Within HISS, Au2Pd2Zn (space group I4/mmm) is found to have an average volume per atom of 15.6 Å³ per atom.
Within r²SCAN, B2Cr (space group P6_3/mmc) is found to have a near-Fermi-level density of states (DOS, window half-width ≈ 0.4 eV) of 0.354 states/eV per atom.
Al3HfNiRh2Ti2 (space group Amm2) was studied in MACE-MPA-0 (machine-learned potential), where its formation enthalpy equals -0.75 eV atom⁻¹.
GeMgO3 (space group R32) was studied in GW (G0W0@r2SCAN), where its computed min. direct gap equals 5.845 eV. In experiments on GeMgO3 (Pbca), the optical gap is 5.68 eV (polycrystal, 295 K, diffuse reflectance).